Calculated properties

compound, symmetry, functional, remark, result, measured
CsBaInThTe₅, "Cmc2₁, no. 36", r2SCAN+rVV10, -, heat of formation -1.33 eV atom⁻¹, -
RaAl₂Se₄, "I422, no. 97", DD-RSH-CAM with spin-orbit coupling, -, offset of the lowest direct gap above the band gap calculated with DD-RSH-CAM 0.00 eV, -
YP5, P21/m, hybrid DFT (HSE06), -, calculated band gap 0.68 eV, -
Cs₃PaO₄, "Pmmm, no. 47", hybrid DFT (HSE06), -, calculated minimum vertical gap between the valence and conduction bands 2.51 eV, -
orthorhombic KCdF₃, -, DFT (r2SCAN), -, V/N 16.2 A^3/atom, volume = 16.13 Å³/atom (diffraction)
Mg2Ru5Sn2Sb, R-3m, DFT (r2SCAN), -, heat of formation -0.19 eV atom⁻¹, -
SrLaCuFeO5, Pmmm, r2SCAN+U, -, ρ_calc 6.14 g/cm³; signed distance to the hull of all other phases (positive above) 42 meV/atom, -
NiPdF₄, "P2₁/c, no. 14", DFT (r2SCAN), -, calculated minimum vertical gap between the valence and conduction bands 1.78 eV, -
Li₇Sn₃Te₃I₇, "P4/mmm, no. 123", r2SCAN+rVV10, -, magnetic moment per atom 0.00 μB per atom, -
hexagonal Y2O2S, P-3m1, DFT (r2SCAN), -, high-frequency dielectric constant ε∞ (r2SCAN) 4.72, -
PbZnF₆, "R3̄, no. 148", DFT-PBE, -, heat of formation -2.05 eV atom⁻¹, -
Ba₄HfSb₂Se₂S, "R3m, no. 160", hybrid DFT (HSE06), -, V/N 34.0 A^3/atom, -
SrPbBr₄, "P1̄, no. 2", DD-RSH-CAM with spin-orbit coupling, -, calculated band gap 4.84 eV, -
BaNiC₂, "P4/mmm, no. 123", r2SCAN+rVV10, -, magnetic moment per atom 0.00 μB per atom, -
CePO₄, "P6₂22, no. 180", r2SCAN+U, -, ρ_calc 4.08 g/cm³; signed distance to the hull of all other phases (positive above) 30 meV/atom, density = 4.19 g/cm³ (hexagonal)
PbBiO2F, Pmn21, hybrid DFT (HSE06), -, calculated band gap 3.09 eV, -
PtO2, R-3m, DFT (r2SCAN), -, magnetic moment per atom 0.00 μB per atom, -
CoF₂, "P3̄m1, no. 164", r2SCAN+U, the magnetic order is undecided, largest atomic magnetic moment 2.65 Bohr magnetons; volume magnetization μ0M 0.92 T; energetic preference for ferromagnetism over the lowest-lying alternative ordering -0.1 meV per magnetic atom, "CoF2 (rutile, P42/mnm): ordered moment = 2.57 μB (powder, for Co, neutron diffraction)"
OsBe₃B, "Cm, no. 8", DFT-PBE, -, heat of formation -0.01 eV atom⁻¹, -
Hf₂OsB₂, "P4/mbm, no. 127", DFT (r2SCAN), -, shear modulus 187 GPa; Young modulus 450 GPa, -
LiMnO4, Cmcm, DFT (r2SCAN), -, magnetic moment per atom 0.00 μB per atom, -
HBO₂, "Pna2₁, no. 33", DFT (r2SCAN), -, heat of formation -1.97 eV atom⁻¹, "HBO2 (orthorhombic, form III, Pnma): formation enthalpy = -791 kJ/mol (298.15 K, solution calorimetry in water)"
CaAu₅Si, "P4/mmm, no. 123", DFT (r2SCAN), -, ρ_calc 13.24 g/cm³; cohesive energy per atom 3.71 eV atom⁻¹; total density of states (TDOS) at EF 0.31 per eV per atom, -
Sr₂GdRuO₆, "I4/m, no. 87", DFT (r2SCAN), -, calculated minimum vertical gap between the valence and conduction bands 1.30 eV, -
SiH, "P3̄m1, no. 164", DFT-PBE, -, ρ_calc 1.21 g/cm³; signed distance to the hull of all other phases (positive above) 31 meV/atom; cohesive energy per atom 3.38 eV atom⁻¹, -
Mn₅Co₈Ge₃, "I4/mmm, no. 139", DFT (r2SCAN), -, largest atomic magnetic moment 3.18 Bohr magnetons; volume magnetization μ0M 1.46 T; abs((N_↑ − N_↓)/(N_↑ + N_↓)) at EF 96 %; energetic preference for ferromagnetism over the lowest-lying alternative ordering 67 meV per magnetic atom, -
CuU₃O₁₀, "P1̄, no. 2", DFT (r2SCAN), -, ρ_calc 7.56 g/cm³; signed distance to the hull of all other phases (positive above) -5 meV/atom; cohesive energy per atom 6.37 eV atom⁻¹, -
KCrF4, P4/mbm, PBE with spin-orbit coupling in second variation, -, m_orb of the most magnetic atom (PBE) -0.035 Bohr magnetons, -
KIrF₅, "C2/c, no. 15", DFT (r2SCAN), -, ρ_calc 5.07 g/cm³; signed distance to the hull of all other phases (positive above) -1 meV/atom; cohesive energy per atom 3.92 eV atom⁻¹, -
MgNiIrGa, F-43m, DFT (r2SCAN), -, heat of formation -0.42 eV atom⁻¹, -
Pu2C3-type Gd₂C₃, -, DFT (r2SCAN), -, heat of formation -0.34 eV atom⁻¹, -
LiSrAgC4, P1, DFT (r2SCAN), -, V/N 16.2 A^3/atom, -